- KOsGe2 (potassium osmium germanide) (space group No. 166): r2SCAN+rVV10 volume per atom 22.9 Å3/atom
- BiSc2Se3I3 (space group No. 11): r2SCAN+rVV10 volume per atom 32.8 Å3/atom
- TlAgTeCl6 (space group P312): r2SCAN+rVV10 volume per atom 30.3 Å3/atom
- La2ScAl3 (space group P63/mmc): r²SCAN volume per atom 24.4 Å3/atom
- (CNCl)3(CO2) (space group No. 25): r2SCAN+D4 volume per atom 18.9 Å3/atom
- ZrTiZn4 (space group F-43m): r²SCAN volume per atom 15.7 Å3/atom
- ordered K1.5Na0.5S (space group No. 72): r²SCAN volume per atom 30.9 Å3/atom
- BiBeCl5 (bismuth beryllium chloride) (space group No. 12): r2SCAN+rVV10 volume per atom 26.4 Å3/atom
- potassium hexafluorochromate(IV) (space group No. 164): r2SCAN+rVV10 volume per atom 13.6 Å3/atom
- NaCu2TaS4 (space group Ama2): GGA-PBE volume per atom 26.1 Å3/atom
- LaBiNi2O6 (space group P21/m): r2SCAN+U volume per atom 11.7 Å3/atom
- LiSnF3 (lithium tin fluoride) (space group No. 148): HSE06+D3 volume per atom 15.1 Å3/atom
- CuCoSe2Br4 (space group No. 43): r2SCAN+rVV10 volume per atom 23.9 Å3/atom
- Rb2AgVS4 (space group Fddd): GGA-PBE volume per atom 29.8 Å3/atom; vs measured: volume = 28.16 Å³/atom (diffraction)
- SrYAu2Si2 (space group P-6m2): r²SCAN volume per atom 22.6 Å3/atom
- AgAuF5 (silver gold fluoride) (space group No. 15): r²SCAN volume per atom 16.4 Å3/atom
- GaGeTe2 (space group No. 156): r2SCAN+D4 volume per atom 30.3 Å3/atom
- Na-Mg-Hg-Tl compound Na2MgHg3Tl3 (space group No. 193), spin-paired calculation: r²SCAN volume per atom 25.8 Å3/atom
- sodium perrhenate (space group No. 63): r²SCAN volume per atom 16.4 Å3/atom
- TiTaO4 (titanium tantalum oxide) (space group No. 12): r2SCANh volume per atom 11.1 Å3/atom
- Fe2AuF3 (iron gold fluoride) (space group No. 44): r2SCAN+U volume per atom 14.4 Å3/atom
- MnCoSi4 (manganese cobalt silicide) (space group No. 123): r²SCAN volume per atom 12.4 Å3/atom
- zirconia (space group No. 29): HSE volume per atom 11.3 Å3/atom; vs measured: volume = 11.28 Å³/atom (diffraction)
- K3Ni2Cl2F5 (space group No. 139): r2SCAN+U volume per atom 16.4 Å3/atom
- Cs2I (cesium iodide) (space group No. 141): GGA-PBE volume per atom 81.8 Å3/atom
- LiPb2O2Br (space group Cm): r2SCAN+rVV10 volume per atom 21.3 Å3/atom
- PdCrF6 (palladium chromium fluoride) (space group No. 87): r2SCAN+U volume per atom 14.0 Å3/atom
- CaCo2O4 (calcium cobalt oxide) (space group No. 174): r2SCAN+U volume per atom 9.4 Å3/atom
- LiLa(SO4)2 (space group No. 164): r²SCAN volume per atom 12.8 Å3/atom
- cesium metaphosphate (space group No. 14): r2SCAN+rVV10 volume per atom 18.1 Å3/atom
- CsH4BO4 (space group No. 82): GGA-PBE volume per atom 12.0 Å3/atom
- K-Hg-In compound KHg2In (space group No. 225): r²SCAN volume per atom 28.1 Å3/atom